Simulation summary

Q: What does PET-OMat-S (machine-learned potential) give for rock-salt TiN [Fm-3m] (-1% [001] uniaxial strain) (remark: without LO-TO splitting)?
A: The highest-frequency Γ mode without LO–TO splitting is 513 cm^-1.

Q: What does PET-OMAD-S (machine-learned potential) give for SnAl7 [P4/mmm] (remark: without LO-TO splitting)?
A: The highest-frequency Γ mode without LO–TO splitting is 289 cm^-1.

Q: What does SevenNet-l3i5 (machine-learned potential) give for rock-salt ZrN [Fm-3m] (+4.5% biaxial strain in the (110) plane, other dimensions held) (remark: without LO-TO splitting)?
A: The highest-frequency Γ mode without LO–TO splitting is 357 cm^-1.

Q: What does PET-OMat-S (machine-learned potential) give for InGaPAs [P3m1] (remark: without LO-TO splitting)?
A: The highest-frequency Γ mode without LO–TO splitting is 321 cm^-1.

Task: estimate the rigid-ion Morse (force field) result for MgZnO2 [R-3m] (biaxially strained by +0.8% in the (0001) plane) (remark: without LO-TO splitting).
Answer: highest-frequency Γ mode without LO–TO splitting 698 cm^-1

Measurements on unstrained InP (zinc blende (B3), F-43m) find a highest zone-centre phonon of 306.9 cm⁻¹ (confocal micro-Raman).
Task: estimate the DFT-PBEsol result for zinc-blende InP (biaxially strained by -3% in the (001) plane) (remark: without LO-TO splitting).
Answer: highest-frequency Γ mode without LO–TO splitting 315 cm^-1

Q: What does SevenNet-0 (machine-learned potential) give for CoPd2NiGe4 [Pm] (remark: doubtful: it relaxed to a cell whose proportions differ from the given one's by over 8%; without LO-TO splitting)?
A: The highest-frequency Γ mode without LO–TO splitting is 256 cm^-1.

Q: What does MACE-MPA-0 (machine-learned potential) give for GaAlSb2 [Pmc21] (+1.8% shear strain between [100] and [010]) (remark: without LO-TO splitting)?
A: The highest-frequency Γ mode without LO–TO splitting is 286 cm^-1.

Q: What does PBE+D3(BJ) give for wurtzite MgTe [P63mc] (remark: without LO-TO splitting)?
A: The highest-frequency Γ mode without LO–TO splitting is 267 cm^-1.

Task: estimate the PET-OMat-S (machine-learned potential) result for HgCdSe2 [P3m1] (remark: without LO-TO splitting).
Answer: highest-frequency Γ mode without LO–TO splitting 169 cm^-1

Q: What does optB88-vdW give for TiS2 [P-3m1] (remark: without LO-TO splitting)?
A: The highest-frequency Γ mode without LO–TO splitting is 358 cm^-1.

As measured, InN (F-43m) has a highest zone-centre phonon of 457 cm⁻¹ (film, Raman scattering).
Task: estimate the DFT-PBEsol result for rock-salt InN [Fm-3m] (+1.5% uniaxial strain along [001], other dimensions held) (remark: without LO-TO splitting).
Answer: highest-frequency Γ mode without LO–TO splitting 280 cm^-1